First-principles data

formula	space group	case	method	remark	result	lab value
KCuS(001) slab	Pnma	thickness t = 9.3 Å	PBEsol+D3	-	ionization potential 3.48 eV	-
CaNi4O8	R-3m	point defect Te_Ni (site 1 of 2), site fraction 1/8	HSE	-	total magnetization of the cell 6 μB; highest spin moment of any atom 1.743 μB	-
Sr2Mg5In3	P-4m2	neutral point defect V_Mg (site 4 of 4), 30-site supercell	r²SCAN	-	mean outward relaxation of the nearest neighbours around the defect -0.108 Å; maximum host-atom displacement 0.201 Å	-
Mg3Y3Au2Ga(10-10) slab	P-62m	thickness t = 13.1 Å	GGA-PBEsol	-	vacuum work function 3.35 eV	-
PtBi2	Pnnm	(100) surface, 11.2 Å film	HISS+SOC	-	computed band gap E_g 0.00 eV	bulk PtBi2 (Pa-3): band gap = 0 eV (a metal, no gap)
YZr2Ga	Cmcm	(110) surface, 4.2 Å film	GGA-PBEsol	doubtful	DOS near E_F (about ±0.2 eV) 1.412 states/eV per atom	-
Nb3Co	Pm-3n	-	BEEF-vdW	-	incompressibility 189 GPa	-
Ti4VGa5(101) slab	P4/mmm	thickness t = 8.1 Å	r²SCAN	doubtful	total magnetic moment per atom 0.27 Bohr magnetons per atom	-
RhAsTe(001) slab	P213	thickness t = 6.2 Å	GGA-PBEsol	-	ionization potential 4.86 eV	-
Sn2GeS2Se4	-	point defect Bi_Sn in a sheet, 16.7% Bi-doped	HSE	-	vacuum work function 6.40 eV	-
Ti3RuCu2	P4/mmm	neutral Ti vacancy (next to 4 Cu and 4 Ru), 24-atom cell	N12	-	DOS near E_F (about ±0.4 eV) 1.043 states/eV per atom; spin polarisation in the vicinity of the Fermi level -0.19 %; highest spin moment of any atom 0.613 μB	-
ilmenite lithium metaniobate	-	-	WC	-	computed maximum gap around the Fermi energy 3.909 eV; computed energy gap between occupied and unoccupied states 3.909 eV	LiNbO3 (R3c): band gap = 4.0 eV (approximate)
Mg3Ag3Zn2	Immm	-	GGA-PBEsol	-	computed band gap E_g 0.00 eV	-
NiRh3Ag2Cu6	I4mm	-	SevenNet-0 (machine-learned potential)	-	atomic volume 13.5 A^3/atom	-
strontium trisulfide(010) slab	Aea2	thickness t = 8.1 Å	DFT-LDA	-	electron affinity χ 3.77 eV	-
Hf3Nb3Pd4Al6	Amm2	-	mBEEF	doubtful: it includes the strain energy of another functional's geometry	ΔE_f -0.47 eV atom⁻¹	-